DFT results

We ran r²SCAN+D3(BJ) on rhombohedral carbon oxysulfide in R3m, no. 160 (under 4.5 GPa pressure) and found that its volume is 15.9 Å³/atom.
When La in Im-3m (at 2 GPa) is calculated with GGA-PBEsol, the volume is 32.8 Å³/atom. Measurements on La (Fm-3m) at ambient pressure find a volume of 37.30 Å³/atom (diffraction).
When triclinic MgCdHg₂Se₄ in P1̄, no. 2 (-1.2% (010) biaxial strain) is calculated with PET-MAD-S 1.6 (machine-learned potential), the volume is 26.8 Å³/atom.
When orthorhombic Nb₄Ru₄CN₃ in Amm2, no. 38 is calculated with r²SCAN+rVV10, the volume is 12.0 Å³/atom.